## ScZr₂N₃ [Immm]
r²SCAN results
volume: 12 A^3/atom

## CaNbO₄ [P-1]
r²SCAN results
volume: 14 A^3/atom

## In3GaSb4 [I-42m]
r²SCAN+rVV10 results
volume: 33 A^3/atom

## Cs₂AgF₄ [Cmce]
r²SCAN results
volume: 21 A^3/atom
experiment: Cs2AgF4 (I4/mmm): volume = 21.27 Å³/atom (diffraction)

## Li₅PS [P6₃/mmc]
r²SCAN results
volume: 15 A^3/atom

## BeSiAsP [Cc]
r²SCAN results
volume: 18 A^3/atom

## Ca3Ni2Ge3 [Cmcm]
r²SCAN results
volume: 20 A^3/atom

## L12 Fe3Ga [Pm-3m]
r²SCAN results
volume: 12 A^3/atom
experiment: volume = 12.45 Å³/atom (diffraction)

## Cu₂ZnSiSe₃S [Cm]
r²SCAN results
volume: 20 A^3/atom

## V₄SiTe₄Se₄ [F-43m]
r²SCAN results
volume: 25 A^3/atom

## SmTiGe [I4/mmm]
r²SCAN results
volume: 22 A^3/atom
experiment: volume = 21.49 Å³/atom (diffraction)

## Fe3Co4Si [I4/mmm]
r²SCAN results
volume: 11 A^3/atom

## stannite-type Cu₂HgSnSe₄
r²SCAN results
volume: 25 A^3/atom
experiment: volume = 24.25 Å³/atom (diffraction)

## Na₃ScBr₆ [P-31c]
r²SCAN results
volume: 30 A^3/atom
experiment: volume = 29.78 Å³/atom (diffraction)

## SrInAl [Pnma]
r²SCAN results
volume: 27 A^3/atom

## spinel LiTi₂O₄ [Fd-3m]
r²SCAN results
volume: 11 A^3/atom
experiment: volume = 10.55 Å³/atom (diffraction)

## Mg2NiH4 [C2/c]
r²SCAN results
volume: 9 A^3/atom
experiment: Mg2NiH4 (C2/m): volume = 9.81 Å³/atom (diffraction)

## HgSnBi2 [P4/mmm]
r²SCAN+rVV10 results
volume: 31 A^3/atom

## PbNiF₆ [R-3]
r²SCAN+U results
volume: 13 A^3/atom
experiment: volume = 13.71 Å³/atom (diffraction)

## Sr₂Cu(HSeO₃)₂(SeO₃)₂ [P-1]
r²SCAN+rVV10 results
volume: 14 A^3/atom

## Zr15VO32 [P1]
r²SCAN+U results
volume: 12 A^3/atom

## V2SnC MAX phase [P63/mmc]
r²SCAN results
volume: 14 A^3/atom

## AgIn₃Sb₂Te₂ [P-4m2]
r²SCAN+rVV10 results
volume: 34 A^3/atom

## CaSc₂O [R-3m], no spin
r²SCAN results
volume: 20 A^3/atom